| crystal | symmetry | case | experimental value | method | V/N [Å³/atom] |
|---|---|---|---|---|---|
| Rb2TiTeS2 | Cmcm, No. 63 | - | - | r2SCAN+rVV10 | 30.4 |
| NbVInC | P6_3mc, No. 186 | - | - | PBEsol | 14.2 |
| Ag2HgGeTe4 | I-4, No. 82 | - | - | r²SCAN | 32.3 |
| TiVGaN | P6_3mc, No. 186 | spin-restricted | - | r²SCAN | 12.2 |
| LiYSiO4 | P2_1/c, No. 14 | - | - | r²SCAN | 11.8 |
| breyite (CaSiO3) | P-1 | - | volume = 13.23 Å³/atom (diffraction) | r²SCAN | 12.5 |
| Tl2P2S6 | Immm | - | volume = 24.65 Å³/atom (diffraction) | r2SCAN+rVV10 | 24.2 |
| In2GeTe | I-42d, No. 122 | - | - | HSE06 | 32.8 |